Simulation summary

Experimentally, In0.2Al0.8N (alloy, P63mc) has a band gap of 4.44 eV (film, in the basal plane, 300 K, spectroscopic ellipsometry). hybrid DFT (HSE06) predicts that ordered In<sub>0.2</sub>Al<sub>0.8</sub>N (I-4, no. 82) has a theoretical energy band gap of 4.16 eV.
BEEF-vdW predicts that a neutral Mo vacancy (site 2 of 2) in VMo2TaS8 (Pmm2) (24-atom cell) (remark: doubtful: the cell, or its vacuum, may be too small for this result) has a DOS within ~0.4 eV of E<sub>F</sub> of 0.403 states/eV per atom.
r2SCAN+rVV10 gives aluminum-site lead (next to 6 Al and 6 Cr) in HfCrAlC (P-6m2, no. 187) (1-in-8 replacement) a DOS within ~0.4 eV of E<sub>F</sub> of 0.348 states/eV per atom, a spin polarisation in the vicinity of the Fermi level of 15.94 %, a M<sub>tot</sub> per cell of 15.38 μB and a max. atomic spin moment m<sub>s</sub> of 2.035 μB.
DFT (r2SCAN) gives the (0001) hexagonal LaH<sub>3</sub>O<sub>3</sub> surface (film 9.5 angstroms in thickness) a surface energy per unit area of 0.69 J/m^2.
hybrid DFT (HSE06) gives a neutral Ta-on-Sb antisite in Ta5Sb4 (I4/m) (27-atom cell) a DOS within ~0.4 eV of E<sub>F</sub> of 0.396 states/eV per atom.
DFT (PBEsol) predicts that the neutral zinc self-interstitial in Zr<sub>8</sub>ZnN<sub>4</sub> (P-1, no. 2) (relative to the pure elements, supercell of 26 atoms) (remark: doubtful: it relaxed to a cell whose proportions differ from the given one's by over 8%) has a defect formation enthalpy ΔH<sub>f</sub> of 1.18 eV.
hybrid DFT (HSE06) predicts that FeRu<sub>3</sub>Al<sub>12</sub> (Amm2, no. 38) has a V/N of 16.6 Å³ per atom.
mBEEF gives a neutral oxygen interstitial in In<sub>4</sub>GaAlN<sub>6</sub> (P3, no. 143) (relative to the pure elements, supercell of 36 atoms) (remark: doubtful: it includes the strain energy of another functional's geometry) a defect formation enthalpy ΔH<sub>f</sub> of 0.32 eV.
r2SCAN+D3(BJ) gives the (100) MgZn<sub>2</sub>Se<sub>3</sub> surface (I-4m2, no. 119) (film 6.1 angstroms in thickness) an IP of 5.94 eV.
DFT (r2SCAN) gives WS3 (P6/mmm) a formation energy per atom of -0.09 eV per atom.
PET-OMat-S (machine-learned potential) gives W4Mo3 (R3m) a C<sub>44</sub> of 140.5 GPa, a ν<sub>VRH</sub> of 0.293, a polycrystalline longitudinal sound velocity of 5.453 km/s, a transverse sound velocity v<sub>t</sub> of the polycrystalline aggregate of 2.952 km/s and a Debye temperature from elastic constants of 389.1 K.
rSCAN gives BeZnTe<sub>2</sub> (Pna2<sub>1</sub>, no. 33) (remark: doubtful) a conduction-band effective mass of 0.30 m0.
hybrid DFT (HSE06) predicts that HfPtGe (Pnma, no. 62) has a theoretical highest occupied to lowest unoccupied eigenvalue gap of 0.000 eV.
hybrid DFT (HSE06) gives lanthanum-site zirconium in LaAuS<sub>2</sub> (Pbcm, no. 57) (1-in-8 replacement) a theoretical largest gap near E<sub>F</sub> of 1.711 eV and a theoretical highest occupied to lowest unoccupied eigenvalue gap of 0.000 eV.
DFT (PBEsol) predicts that Na<sub>3</sub>Pb<sub>2</sub>Cl<sub>8</sub> (P-1, no. 2) has a DOS within ~0.4 eV of E<sub>F</sub> of 0.307 states/eV per atom.
DFT (r2SCAN) predicts that the (11-20) Ca<sub>2</sub>BiSb surface (R3m, no. 160) (film 9.8 angstroms in thickness) (remark: doubtful: the gap is so narrow that the bands may be crossed or inverted) has a theoretical minimum vertical band gap of 0.124 eV.
DFT (PBEsol) predicts that a neutral indium-on-gallium antisite (site 1 of 3) in In<sub>4</sub>Ga<sub>3</sub>PAs<sub>6</sub> (P1, no. 1) (relative to the pure elements, supercell of 28 atoms) has a defect formation enthalpy ΔH<sub>f</sub> of 0.27 eV.
DFT (PBEsol) predicts that the (010) cadmium metastannate surface (P2<sub>1</sub>/m, no. 11) (film 9.8 angstroms in thickness) has a surface energy per unit area of 1.11 J/m^2.
DFT-LDA gives Nb substituting for Ta in TaCl4 (C2/m) (1 in 12) a theoretical largest gap near E<sub>F</sub> of 0.969 eV and a theoretical highest occupied to lowest unoccupied eigenvalue gap of 0.969 eV.
DFT-LDA predicts that a neutral vacant manganese site in manganese diboride (P6/mmm, no. 191) (24-atom supercell, Mn-rich conditions) (remark: doubtful: it includes the strain energy of another functional's geometry) has a defect formation enthalpy ΔH<sub>f</sub> of 1.66 eV.
hybrid DFT (HSE06) gives Be2GeSiAs4 (I-4) a formation energy per atom of -0.29 eV per atom.
DFT (PBEsol) gives a neutral vacant tantalum site in TaW<sub>4</sub>N<sub>5</sub> (P-6m2, no. 187) (40-atom simulation cell) a DOS within ~0.4 eV of E<sub>F</sub> of 0.429 states/eV per atom.
hybrid DFT (HSE06) gives the (001) Ca<sub>2</sub>NbN<sub>3</sub> surface (C2/c, no. 15) (film 10.5 angstroms in thickness) a theoretical energy band gap of 2.58 eV.
r2SCAN+D3(BJ) gives yttrium-site lanthanum in Y<sub>6</sub>MoO<sub>12</sub> (R-3, no. 148) (with 5.56% lanthanum) (remark: doubtful: the cell isn't fully relaxed) a theoretical largest gap near E<sub>F</sub> of 2.541 eV and a theoretical highest occupied to lowest unoccupied eigenvalue gap of 2.541 eV.
SG4 predicts that the (010) BaSn<sub>2</sub>Te<sub>3</sub> surface (P-1, no. 2) (film 20.9 angstroms in thickness) has a theoretical energy band gap of 0.53 eV.
hybrid DFT (HSE06) gives the (110) ZrAg<sub>4</sub> surface (I4/m, no. 87) (film 18.5 angstroms in thickness) a work function of 4.37 eV.
hybrid DFT (HSE06) predicts that a neutral vacant arsenic site in Ba<sub>2</sub>As (Fm-3m, no. 225) (24-atom simulation cell) has a DOS within ~0.4 eV of E<sub>F</sub> of 0.652 states/eV per atom.
DFT-LDA gives the (001) CaBi<sub>2</sub>O<sub>4</sub> surface (C2/m, no. 12) (film 18.3 angstroms in thickness) an EA of 3.96 eV.
HISS+SOC predicts that BeTlBr3 (C2/m) has a conduction-band effective mass of 0.65 m0.
DFT (r2SCAN) predicts that molybdenum-site lead (site 2 of 4) in ordered W<sub>0.375</sub>Mo<sub>0.625</sub> (P4mm, no. 99) (1-in-20 replacement) has a ΔE<sub>sub</sub> of 2.66 eV.
HSE12 gives Fe substituting for Ru in RuH (Fm-3m) (1 in 16) a DOS within ~0.4 eV of E<sub>F</sub> of 0.361 states/eV per atom, a spin polarisation in the vicinity of the Fermi level of -13.78 %, a M<sub>tot</sub> per cell of 1.659 μB and a max. atomic spin moment m<sub>s</sub> of 3.546 μB.
TM gives Mn<sub>5</sub>Te<sub>6</sub> (R-3, no. 148) a DOS within ~0.4 eV of E<sub>F</sub> of 0.746 states/eV per atom, a spin polarisation in the vicinity of the Fermi level of -13.54 % and a max. atomic spin moment m<sub>s</sub> of 3.506 μB.